When Sr3Ga9Al2 (Immm) is calculated with r²SCAN, the CIELAB lightness is 84, the a* (CIELAB colour) is 0.00, the b* value is -1 and the C* (CIELAB color) is 1.

When Np2Pt2In (P4/mbm) is calculated with r²SCAN, the electric field gradient V_zz at In is 8.29 ×10²¹ V/m², the η of the EFG at In is 0.00, the absolute value of the nuclear quadrupole coupling constant of indium is 155 MHz and the highest nuclear quadrupole resonance frequency of indium is 25.8 MHz.

When rhombohedral SrRhCu₂ intermetallic (R3m) is calculated with r²SCAN, the mean ε2 over 800–2500 nm (interband only, no Drude term) is 19.

When rhombohedral LaMgAg₂ intermetallic (R3̄m) is calculated with r²SCAN, the number of electrons in occupied 5d states per La atom is 2.6, the E_F-referenced center of mass of the occupied La 5d partial DOS is -1.79 eV, the number of electrons in occupied 4f states per La atom is 0.1, the E_F-referenced center of mass of the occupied La 4f partial DOS is -2.00 eV, the number of electrons in occupied 4d states per Ag atom is 9.8 and the E_F-referenced center of mass of the occupied Ag 4d partial DOS is -5.17 eV.

We ran r²SCAN+rVV10 on orthorhombic RbYbI₃ (rubidium ytterbium iodide) (Pnma) and found that its effective electron mass in the b direction is 0.29 m₀, its m_e* along a is 0.80 m₀ and its m_e*[001] is 2.7 m₀.

We ran HSE on rhombohedral LaTiO₃ (lanthanum titanium oxide) (R3̄c) and found that its calculated E_g (direct) is 2.45 eV. Measurements on LaTiO3 (Pnma) find a band gap of 0.2 eV (300 K, optical conductivity).

We ran r²SCAN on Nb6MoRu3 (P21/m) and found that its resistivity × MFP, worst axis is 22.3 ×10⁻¹⁶ Ω m².

We ran r²SCAN on rhombohedral Ti₃Nb₃Bi₂ intermetallic (R32) and found that its NN Ti–Nb separation is 2.66 angstrom and its NN Ti–Bi separation is 2.95 angstrom.